## (10-10)-oriented Pb3STe2 surface in No. 164, film thickness 11.7 Å
HSE03 results
ionization energy: 4.85 eV

## Sb2Se2Te in R-3m, As substituting for Te, 1 in 7
revPBE+D3(BJ) results
remark: doubtful: it includes the strain energy of another functional's geometry
substitution energy: 0.72 eV

## WMoSe4 (tungsten molybdenum selenide), freestanding sheet
DFT (PBEsol) results
electron affinity: 3.70 eV

## TiTaGe2Si2 in No. 5
DFT (PBEsol) results
volume: 14.9 Å³ per atom

## InGaAs2 (indium gallium arsenide) in No. 8, (010) slab, film thickness 8.3 Å
r²SCAN+D3(BJ) results
electron affinity: 3.86 eV

## HfTaNbC3 (hafnium tantalum niobium carbide) in No. 44, neutral C monovacancy (site 3 of 3), calculated in a cell of 30 atoms
DFT (PBEsol) results
density of states within about 0.4 eV of the Fermi level: 0.285 states/eV per atom

## YNiSi3 (yttrium nickel silicide) in No. 65
DFT (PBEsol) results
volume: 15.9 Å³ per atom
observed: YNiSi3 (Amm2): volume 16.59 Å³/atom (diffraction)

## Cd2HgSSe2 in Imm2, (100) surface, 6.4 Å film
HSE06@PBE results
electron affinity: 4.12 eV

## (001)-oriented rutile TiO2 surface in No. 136, film thickness 7.4 Å
DFT-LDA results
calculated smallest direct gap: 1.486 eV
observed: bulk TiO2 (rutile, P42/mnm): smallest direct gap 3.2 eV

## Mg2GeSiN4 in No. 7, Ga atom occupying a Si lattice site, 1 in every 4 substituted
DFT (PBE) results
net spin moment of the cell: 0.999 μB
largest spin moment on one atom: 0.133 μB

## SnSiGe2 in Pm, neutral Sn vacancy (site 1 of 3), 24-atom cell, from the pure elements
MACE-MPA-0 (machine-learned potential) results
formation energy: 1.36 eV

## ScAlO3 in R-3
DFT (PBE) results
bulk modulus: 197 GPa
observed: ScAlO3 (orthorhombic perovskite, Pnma): bulk modulus 218 GPa (298 K)

## (111)-oriented fluorite-type PtSn2 surface, film thickness 7.4 Å
AM05 results
density of states within about 0.2 eV of the Fermi level: 0.508 states/eV per atom

## Si2CGe in Pmn21, (100) surface, 6.8 Å film
PET-OMat-S (machine-learned potential) results
surface energy: 1.10 J/m²

## TiSnS3Se in No. 156, Sb atom occupying a S lattice site (site 1 of 3), doped at 1 in 12, biaxially strained by +1.6% in the (0001) plane
r²SCAN+rVV10 results
remark: doubtful
net spin moment of the cell: 0.244 μB
largest spin moment on one atom: 0.061 μB

## intermetallic AgCuSn in No. 139
DFT (PBEsol) results
volume: 17.5 Å³ per atom